Calculated properties

With r2SCAN+rVV10, we obtain for beta-KSiH3 a crystal density of 1.51 g/cm^3, a signed distance to the hull of all other phases (positive above) of 43 meV per atom and an atomization energy per atom of 2.75 eV atom⁻¹. With r²SCAN, we obtain for Ba2TaNb4O9 (P4/mmm) a magnetic moment per atom of 0.0 Bohr magnetons per atom. As measured, NiSbSe (P213) has a volume of 18.79 Å³/atom (diffraction). With r²SCAN, we obtain for ullmannite-type NiSbSe a volume of 19 Å³/atom. Calculations on Ca2CdN2 (No. 139) with r²SCAN yield an enthalpy of formation of -0.7 eV atom⁻¹. Calculations on YFe2SiC (No. 63) with r²SCAN yield a K0 of 142 GPa. Calculations on Er5Ni2In (No. 140) with PBEsol (remark: 4f moments left out) yield a magnetic moment per atom of 0.0 Bohr magnetons per atom. Calculations on berndtite (SnS2) (No. 164) with r2SCAN's bands fitted to HSE06's (with spin-orbit coupling) yield an energy gap Eg of the band structure used, at the HSE06+SOC level of 2.19 eV. With r²SCAN, we obtain for Y6IrO12 (R-3) a cutoff MFP giving half of the total lattice thermal conductivity at 300 K by the BTE with the r2SCAN meta-GGA of 46.3 nm and a 4ph scattering rate Γ_4ph normalised by the total rate for heat-carrying modes at 300 K (BTE with r2SCAN force constants) of 7.2 %. Calculations on Be2Si2Sb3P (C2) with r²SCAN yield a magnetic moment per atom of 0.0 Bohr magnetons per atom. With HSE06, we obtain for BaTiOF4 (No. 60) an enthalpy of formation of -3.7 eV atom⁻¹. Calculations on MgHf3N4 (Pm-3m) with r²SCAN yield a photon-energy span of the optically clear window above the lowest-lying plasmon mode of 1.01 eV, a spectral width of the hyperbolic region of 0.00 eV, a CIELAB chroma of 41, a CIE L* of 75, a colour coordinate a* of -13 and a b* of 38. With r²SCAN, we obtain for the monoclinic LaTaO4 (001) surface a γ_surf of 1.0 J m-2. With r²SCAN, we obtain for LiAuBi (No. 216) a crystal density of 9.84 g/cm^3, a signed distance to the hull of all other phases (positive above) of -29 meV per atom, an atomization energy per atom of 2.81 eV atom⁻¹ and a density of states at the Fermi energy of 0.37 per eV per atom. Calculations on LiCd2InTe4 (No. 121) with perturbation theory (r2SCAN) yield an electronic contribution to the dielectric constant as entered in AMSET of 6.9. When LaCO (C2/m) is measured, the formation enthalpy is -1339 kJ/mol for La2O2C2 (CO equilibrium pressure over La2O3 + C). With r2SCAN+rVV10, we obtain for LaCO (No. 12) an enthalpy of formation of -2.1 eV atom⁻¹. As measured, BAsO4 (I-4) has a volume of 11.26 Å³/atom (diffraction). With r²SCAN, we obtain for cristobalite-type BAsO4 a volume of 11 Å³/atom.